Pd5SiSn (R3m, #160)
functional: PET-MAD-S 1.6 (machine-learned potential)
remark: without LO-TO splitting
top optical phonon: 271 cm-1

AlTaO4 (Cmmm)
functional: DFT (PBEsol)
remark: without LO-TO splitting
top optical phonon: 841 cm-1

K3Cl2Br (P-3m1, #164), (0001) in-plane biaxial strain of +2%
functional: DFT (PBE)
remark: without LO-TO splitting
top optical phonon: 120 cm-1

ordered AlP0.25As0.5Sb0.25 (I-42m, #121)
functional: DFT (PBEsol)
remark: without LO-TO splitting
top optical phonon: 408 cm-1

Co3CuTe4 (cobalt copper telluride) (P2/m, #10)
functional: MACE-MPA-0 (machine-learned potential)
remark: without LO-TO splitting
top optical phonon: 197 cm-1

HgZn2O3 (mercury zinc oxide) (R3, #146)
functional: SevenNet-0+D3(BJ) (machine-learned potential)
remark: without LO-TO splitting
top optical phonon: 518 cm-1

ordered SrZr0.5Ti0.5O3 (Fm-3m, #225)
functional: DFT (PBEsol)
remark: without LO-TO splitting
top optical phonon: 843 cm-1

In2GaAs2Sb (P-3m1, #164), (0001) in-plane biaxial strain of -1.6%
functional: r2SCAN meta-GGA
remark: without LO-TO splitting
top optical phonon: 151 cm-1

rock-salt InN (Fm-3m)
functional: GFN1-xTB (tight binding)
remark: without LO-TO splitting
top optical phonon: 257 cm-1
measured: InN (F-43m): highest zone-centre phonon = 457 cm⁻¹ (film, Raman scattering)

AlNbO4 (aluminum niobium oxide) (I-4m2, #119)
functional: DFT (PBEsol)
remark: without LO-TO splitting
top optical phonon: 699 cm-1

hexagonal-diamond Ge
functional: AM05
remark: without LO-TO splitting
top optical phonon: 286 cm-1
measured: highest zone-centre phonon = 299 cm⁻¹ (4-layer polytype, powder, Raman)

Ti-Nb-Ru compound TiNbRu2 (Fm-3m, #225)
functional: DFT (PBEsol)
remark: without LO-TO splitting
top optical phonon: 218 cm-1

ordered GaP0.5As0.25Sb0.25 (R3m, #160), at the lattice parameters of In4P2AsSb
functional: GFN1-xTB (tight binding)
remark: without LO-TO splitting
top optical phonon: 253 cm-1

1T-HfSe2
functional: rev-vdW-DF2
remark: without LO-TO splitting
top optical phonon: 212 cm-1

InS (indium sulfide) (C2/m, #12), (010) in-plane biaxial strain of +1%
functional: CHGNet 0.3.0+D3(BJ) (machine-learned potential)
remark: doubtful: it relaxed to a cell whose proportions differ from the given one's by over 8%; without LO-TO splitting
top optical phonon: 166 cm-1
measured: unstrained InS (Pnnm): highest zone-centre phonon = 317.6 cm⁻¹ (single crystal, 300 K, Raman scattering)

3C-SiC, uniaxial strain ∥ [001]: +2.4%
functional: RPBE
remark: without LO-TO splitting
top optical phonon: 758 cm-1
measured: unstrained SiC (3C (zinc blende), F-43m): highest zone-centre phonon = 797.5 cm⁻¹ (292 K, FTIR reflectance)

alpha-GeTe (R3m, #160), (0001) biaxial strain, ε_∥ = +2.25%, ε_⊥ = 0
functional: DFT (PBE)
remark: without LO-TO splitting
top optical phonon: 132 cm-1
measured: unstrained GeTe (rhombohedral, R3m): highest zone-centre phonon = 122 cm⁻¹ (A1 mode, Raman)

W2MoSi6 (tungsten molybdenum silicide) (C222, #21), (100) biaxial strain, ε_∥ = +2.4%, ε_⊥ = 0
functional: r2SCAN meta-GGA
remark: without LO-TO splitting
top optical phonon: 389 cm-1

VTiO3 (Pm-3m), at 4 GPa
functional: MACE-MPA-0 (machine-learned potential)
remark: without LO-TO splitting
top optical phonon: 595 cm-1

ordered Sn0.5Ge0.5Se, two-dimensional crystal, in-plane strain: +4%, biaxial
functional: PET-OMAD-S (machine-learned potential)
remark: without LO-TO splitting
top optical phonon: 225 cm-1

GaAlCO (P3m1, #156), uniaxial strain ∥ [0001]: +1.2%
functional: DFT (PBEsol)
remark: without LO-TO splitting
top optical phonon: 659 cm-1

ordered Ge0.375Si0.625 (Cmm2, #35), pressure: 4 GPa
functional: CHGNet 0.3.0 (machine-learned potential)
remark: without LO-TO splitting
top optical phonon: 451 cm-1

MoSSe, sheet, +2% biaxial strain in its plane
functional: r2SCAN meta-GGA
remark: without LO-TO splitting
top optical phonon: 432 cm-1

chalcopyrite CuGaSe2, (001) in-plane biaxial strain of -0.8%
functional: DFT (PBEsol)
remark: without LO-TO splitting
top optical phonon: 247 cm-1
measured: unstrained CuGaSe2 (chalcopyrite, I-42d): highest zone-centre phonon = 273 cm⁻¹ (single crystal, E mode, Raman)